Crystal  Symmetry  Case  measured  Theory  Remark  Result
ordered Sn$_{0.75}$Si$_{0.25}$C  P$\bar{4}$3m, No. 215  (001) biaxial strain, ε = +1.5%  -  DFT-PBEsol  -  crystallographic density D$_{x}$ 6.162 g cm⁻³; ⟨d$_{NN}$⟩ 2.029 Å; shortest bond length from Si to its first coordination sphere 1.939 Å; largest Si–ligand distance in the first coordination shell 1.939 Å; strain perpendicular to the (001) plane -1.369 %
BePd  Pm$\bar{3}$m, No. 221  with the lattice vectors of MnPd  -  DFT-r2SCAN  -  calculated band gap E$_{g}$ 0.00 eV
ordered In$_{0.5}$Ga$_{0.5}$P  P3m1, No. 156  (0001) biaxial strain, ε = -1.2%  -  DFT-r2SCAN  -  total energy per atom referenced to zero strain 3.623 meV per atom; average in-plane normal stress (+ tensile, − compressive) -2.082 GPa
SrMgOS  R3m  at 4 GPa  -  DFT-PBEsol  -  directionally averaged hole effective mass (harmonic mean) 0.606 m_0
Sc$_{2}$In$_{2}$GaN$_{5}$  R3m, No. 160  (0001) biaxial strain, ε = +0.5%  -  MACE-MPA-0 (machine-learned potential)  -  total energy per atom referenced to zero strain 0.731 meV per atom; average in-plane normal stress (+ tensile, − compressive) 1.972 GPa
Ta$_{6}$CN$_{5}$  P2/m, No. 10  pressure: 1.5 GPa  -  DFT-PBE  -  density of electronic states g(E) within roughly 0.4 eV on either side of the Fermi level 0.387 states/eV per atom
TaWS2Se2  -  sheet, +1.5% biaxial strain in its plane  -  DFT-PBEsol  -  ⟨d$_{NN}$⟩ 2.465 Å; thickness d from the bottommost to the topmost atom 3.200 Å; shortest bond length from Se to its first coordination sphere 2.545 Å; largest Se–ligand distance in the first coordination shell 2.597 Å
InAlPSb  Pmm2  on the lattice of GaAlPSb  -  DFT-HSE06  -  calculated band gap E$_{g}$ 1.09 eV
PtCrO2  R-3m  on the lattice of PtCoO2  -  r²SCAN+rVV10  doubtful  density of electronic states g(E) within roughly 0.2 eV on either side of the Fermi level 0.114 states/eV per atom
Li$_{4}$Mg  C2/m, No. 12  (001) biaxial strain, ε = -3%  -  DFT-PBEsol  -  mean atomic volume 19.4 Å³/atom
face-centered cubic Rh  -  -  a = 3.8 Å (fcc, 298 K), density 12.42 g/cm³ (initial density of shock-test samples)  DFT-r2SCAN  -  lattice parameter along the a axis 3.805 Å; crystallographic density D$_{x}$ 12.41 g cm⁻³; ⟨d$_{NN}$⟩ 2.690 Å
HfZrSnGeO8  Pm  -1% uniaxial strain along [001]  -  HSE06@PBE  -  calculated minimum vertical band gap 3.879 eV
Hf$_{2}$Nb$_{3}$N$_{5}$  P$\bar{6}$m2, No. 187  -  -  DFT (LDA)  -  mean atomic volume 10.8 Å³/atom
TiW$_{4}$  C2/m, No. 12  uniaxial strain ε = -2.25% along [010]  -  DFT-PBE  -  lattice parameter along the a axis 13.13 Å; b lattice parameter 4.387 Å; c 2.799 Å; crystallographic density D$_{x}$ 16.30 g cm⁻³; ⟨d$_{NN}$⟩ 2.701 Å; shortest bond length from Ti to its first coordination sphere 2.725 Å
Gd6Ir7Al16  Fm-3m  -  -  PBE+U  -  enthalpy of formation -0.82 eV atom⁻¹
cubic LaFeO$_{3}$  -  pressure: 7.5 GPa  LaFeO3 (orthorhombic perovskite, Pnma) at ambient pressure: ordered moment 4.6 μB (for Fe)  HSEsol  doubtful  maximum spin magnetic moment on a single atom 4.240 μB